Simulation summary

According to WC, Ti2RuAl (Immm) has a volume of 15.0 Å³ per atom. At the DFT-PBEsol level, InGa3SbAs3 (Pm) shows a volume of 25.4 Å³ per atom. At the DFT (LDA) level, alpha-AlF₃ (R3̄c, rhombohedral) shows a volume of 10.0 Å³ per atom. In experiments on AlF3 (R-3c), the volume is 10.90 Å³/atom (diffraction). According to hybrid DFT (HSE06), SrLu2S2H4 (I4/mmm) (+1% uniaxial strain along [100], other dimensions held) (remark: without LO-TO splitting) has a top optical phonon of 1124 cm⁻¹. According to HLE17, the Mg-Pd-Tl compound Mg₄PdTl (I422, tetragonal) has a density of states within about 0.2 eV of the Fermi level of 0.351 states/eV per atom. According to DFT (r2SCAN), the strontium titanium aluminum oxide Sr₃TiAl₂O₉ (P3̄m1, trigonal) (-0.5% biaxial strain in the (0001) plane) has a strain normal to the (0001) plane of 0.316 %. At the DFT (LDA) level, the zinc tin telluride Zn₄SnTe₅ (R3̄m, rhombohedral) shows a density of states within about 0.2 eV of the Fermi level of 0.294 states/eV per atom. At the DFT (r2SCAN) level, TaMo2 (P4/mmm) shows a density of states within about 0.2 eV of the Fermi level of 0.439 states/eV per atom, a Drude plasma energy (mean over directions) of 7.046 eV, a Drude plasma energy (in the basal plane) of 7.157 eV, a Drude plasma energy (along c) of 6.819 eV, a resistivity times mean free path, ρλ (mean over directions) of 8.749 10⁻¹⁶ Ω m² and a resistivity times mean free path, ρλ (in the basal plane) of 8.655 10⁻¹⁶ Ω m². According to vdW-DF-cx, Ca2Pd4SiGeP2 (Amm2) has a density of states within about 0.2 eV of the Fermi level of 0.421 states/eV per atom. According to vdW-DF2, K2MgPbTe4 (I-42m) has a volume of 38.3 Å³ per atom. According to DFT (LDA), LuScAs₂O₈ (I4̄m2, tetragonal) has a calculated smallest direct gap of 3.741 eV. According to DFT (r2SCAN), ordered CdSe₀.₅S₀.₅ (Cmmm, orthorhombic) has a volume of 28.4 Å³ per atom. At the SCAN level, stannite-type CuZn₂InS₄ (+2.4% uniaxial strain along [110]) shows a calculated band gap of 1.09 eV. According to SCAN, Zr2NbPd (P4/mmm) has a volume of 19.1 Å³ per atom. At the DFT (r2SCAN) level, the calcium yttrium gold germanide CaYAu₂Ge₂ (P3̄m1, trigonal) shows a density of states within about 0.2 eV of the Fermi level of 0.612 states/eV per atom, a shear modulus (Hill average) of 30.08 GPa, a Young's modulus (Hill average) of 78.79 GPa, an elastic constant C11 of 163.4 GPa, an elastic constant C12 of 75.19 GPa and an elastic constant C13 of 60.96 GPa. According to DFT (r2SCAN), In₇PAs₅Sb (R3m, rhombohedral) has an energy of formation of -0.35 eV per atom. According to SCAN+rVV10, the indium zirconium fluoride In₂ZrF₆ (C2/m, monoclinic) (-1% uniaxial strain along [100]) has a calculated smallest direct gap of 3.337 eV. According to DFT (r2SCAN), ordered AlAs₀.₇₅Sb₀.₂₅ (Pmm2, orthorhombic) (remark: without LO-TO splitting) has a top optical phonon of 380 cm⁻¹. At the DFT (r2SCAN) level, the gallium aluminum nitride GaAl₂N₃ (P3̄m1, trigonal) (at 8 GPa) shows a volume of 8.4 Å³ per atom. According to DFT (r2SCAN), Al₃As₂Bi (Imm2, orthorhombic) (remark: without LO-TO splitting) has a top optical phonon of 353 cm⁻¹. According to AK13, the cesium indium telluride CsInTe (P3m1, trigonal) has a hole mass (harmonic mean over directions) of 1.932 m_e. According to r²SCAN+SOC, the Nb-Cu compound NbCu₃ (P6₃/mmc, hexagonal) has a calculated band gap of 0.00 eV. According to DFT (r2SCAN), the scandium tungsten oxide Sc₆WO₁₂ (R3̄, rhombohedral) (+1.8% shear strain between [1-100] and [0001]) (remark: without LO-TO splitting) has a top optical phonon of 840 cm⁻¹. At the DSH level, Pb2SSe (I41/amd) (at 3 GPa) shows a calculated band gap of 0.33 eV. As measured, PbS0.5Se0.5 (alloy, Fm-3m) at ambient pressure has a band gap of 0.33 eV (300 K). At the DFT-PBEsol level, MgCdSeS (I4₁md, tetragonal) shows a bulk modulus of 74 GPa. According to rev-vdW-DF2, the V-Al-W compound VAl₂W₃ (P4/mmm, tetragonal) has a density of states within about 0.2 eV of the Fermi level of 0.724 states/eV per atom. At the DFT-PBEsol level, BaAu₂SiTe₃Se (P1, triclinic) (-0.8% uniaxial strain along [100]) shows a lowest optical phonon at the zone centre (negative if imaginary) of 23.04 cm⁻¹. According to vdW-DF-cx, the cesium rubidium scandium fluoride Cs₂RbScF₆ (Fm3̄m, cubic) has a volume of 20.1 Å³ per atom. According to DFT (r2SCAN), the Y-Pt-Al compound YPt₂Al (R3̄m, rhombohedral) has a volume of 19.1 Å³ per atom. At the LDA (VWN) level, the calcium magnesium tin oxide CaMgSn₂O₆ (R3, rhombohedral) (remark: doubtful: it includes the strain energy of another functional's geometry) shows an energy of mixing from CaSnO3 and MgSnO3 in the R-3 structure of 11.79 meV/atom. According to BLYP, the magnesium indium sulfide MgIn₂S₄ (P4̄2m, tetragonal) has a static permittivity of 9.2. At the AM05 level, the copper cadmium titanium sulfide Cu₂CdTiS₄ (I4̄2m, tetragonal) shows a volume of 19.9 Å³ per atom.